DFT results

| compound | space group | case | functional | remark | result | measured |
|---|---|---|---|---|---|---|
| trigonal Sc₄B | P3̄m1 | - | r2SCAN | - | total magnetic moment per atom 0.3 μ_B/atom | - |
| orthorhombic CaZnHf₂N₄ | Cmcm | - | r2SCAN | - | formation enthalpy -1.4 eV per atom | - |
| Sr3Al2O6 | I4/mmm | - | r2SCAN | - | calculated bandgap energy 2.6 eV | Sr3Al2O6 (Pa-3): band gap = 6.3 eV |
| Zn3As2 | R-3 | - | HSE06 | - | calculated smallest valence-to-conduction band separation at the same k-point 0.85 eV | Zn3As2 (I41/acd): band gap = 1.0 eV |
| Cu4FeTiO6 | Cm | - | r²SCAN+U | - | calculated smallest valence-to-conduction band separation at the same k-point 1.27 eV | - |
| triclinic VSbF₈ | P1̄ | - | r²SCAN+U | the magnetic order is undecided | total magnetic moment per atom 0.2 μ_B/atom | - |
| CrF3 | R-3c | - | PBE0 | - | largest site-resolved magnetic moment 2.42 μ_B; saturation magnetization 0.00 T; min(E_non-FM) − EFM -21 meV per magnetic atom | ordered moment = 3 μB (for Cr, 4.2 K) |
| rhombohedral FeRh₃Bi₁₂ | R3̄ | - | r²SCAN+rVV10 | - | largest site-resolved magnetic moment 2.03 μ_B; saturation magnetization 0.00 T; absolute value of the spin polarization at EF 0.00 %; min(E_non-FM) − EFM -8 meV per magnetic atom | - |
| Be2Sb2O7 | P-1 | - | HSE06 | - | calculated smallest valence-to-conduction band separation at the same k-point 3.15 eV | - |
| triclinic BaCu₃NbO₅ | P1̄ | - | r2SCAN | - | mass per unit volume 5.86 g/cc; energy above the convex hull of competing phases 40 meV per atom; cohesive energy (E_coh) 5.38 eV per atom | - |
| trigonal InZrRuO₆ | P312 | - | r²SCAN+U | - | compression modulus 203 GPa | - |
| monoclinic Al₂RuO₅ | C2/c | - | r2SCAN | - | volume 9 Å3/atom | - |
| orthorhombic MnFeGa₂ | Pmmn | - | r2SCAN | - | volume 13 Å3/atom | - |
| Fe5B2P | I4/mcm | (102) surface | r2SCAN | - | workfunction 4.7 eV | - |
| Pd13S2 | P-1 | (023) surface | r2SCAN | - | workfunction 5.2 eV | - |
| Sr2Fe3RuSi4 | P1 | (001) surface | r2SCAN | - | surface energy per unit area 1.1 J m⁻² | - |